crystal	space group	case	method	remark	calculated band gap [eV]	experiment
VMn2Tl	Fm-3m	-	PBEsol	doubtful	0.00	-
TaSnSe4	P-3m1	cell parameters taken from VSnSe4	r2SCAN+rVV10	-	0.00	-
HfZrO4	P21	-3.6% biaxial strain in (001), no Poisson relaxation	PBE0@PBE	-	6.56	-
IrRuNi2Si4	Pm	-	r2SCAN	-	0.00	-
La4HfZr2O12	R-3	uniaxial ε_[11-20] = +2%, ε_⊥ = 0	PBEsol	-	3.93	-
diamond cubic Si	Fd-3m	-	HSE06	-	1.21	band gap 1.1 eV (diamond structure, 0 K)
LaLuAl2O6	Pmma	Pmma site ordering, fraction of unlike pairs = 33%	HSE06@PBE	-	6.15	-
MgS	P63mc	-	HSE06@PBE	-	4.50	-
PbTiBr6	-	sheet, +0.8% uniaxial strain along a shortest lattice vector	GLLB-SC	-	2.44	-
cubic CdF2	-	+2.4% biaxial strain in (111), no Poisson relaxation	GW (G0W0@LDA)	-	5.37	unstrained CdF2 (Fm-3m): band gap 8.0 eV (approximate)
GaAl4P5	Imm2	-	LAK	-	2.35	-
LiTaF3	R-3	cell parameters taken from LiVF3	PBEsol	-	0.27	-
BiSb5Te9	-	2D sheet, +2% uniaxial strain along the shortest lattice vector	HSE06@PBE	-	0.96	-
TiS2	P-3m1	-	r2SCAN+rVV10	-	0.15	band gap 0.17 eV (1T)
MgPd6Au	P4/mmm	+4.5% biaxial strain in (110), no Poisson relaxation	PBEsol	-	0.00	-
GeSi2O6	C2	+1.5% biaxial strain in the (100) plane, other dimensions held	PBE	-	4.36	-
orthorhombic La2TiO5	-	(010) biaxial strain, ε = +1%	PBEsol	-	3.40	-
WSnS4	P-6m2	-	HSE06	doubtful: the step to a band edge, which was taken from another method's bands, may not hold here	0.55	-
HgZnS2	P63mc	cell parameters taken from HgZnSe2	PBEsol	doubtful: the gap is so narrow that the bands may be crossed or inverted	0.09	-
InScZnO4	R3m	uniaxially strained by -1.5% along [1-100]	HSE06	-	3.44	-
SnBr2	Pnma	(001) biaxial strain, ε = -2.4%	HSE06@PBE	-	3.01	unstrained SnBr2 (Pnma): band gap 3.5 eV (single crystal, 300 K, optical absorption)
InGaAl2SbAs3	Pm	under 3 GPa	PBEsol	-	0.00	-
chalcopyrite MgSiN2	-	uniaxially strained by -1.5% along [110]	PBE	-	3.45	unstrained MgSiN2 (Pna21): band gap 5.6 eV (X-ray emission and absorption)
ScTaO4	Pc	under 3 GPa	PBE0	-	5.38	-
PtSn2S6	P-3m1	-	HSE03	-	1.12	-
CoRu2Si6	P-3m1	-	PBEsol	-	0.00	-
TiSiO4	Cmmm	-	PBEsol+U	-	1.33	-
LiZnN	F-43m	(110) biaxial strain, ε = +1.6%	GW (G0W0@PBE)	-	1.22	unstrained LiZnN (F-43m): band gap 1.91 eV (at an unstated temperature)
CuCl	I41/amd	-	HSE06	-	2.73	CuCl (phase not stated): band gap 3.4 eV (4.2 K, direct)
In2Al2AsSb3	Pmm2	+1.6% biaxial strain in (100), no Poisson relaxation	HSE06	-	0.71	-
YScAlN3	P3m1	uniaxially strained by +1.6% along [1-100]	r2SCANh	-	1.42	-
Janus SnSSe	P3m1	-	GW (G0W0@LDA)	-	1.14	SnSSe (alloy, P-3m1): band gap 1.59 eV (nanostructure, diffuse reflectance)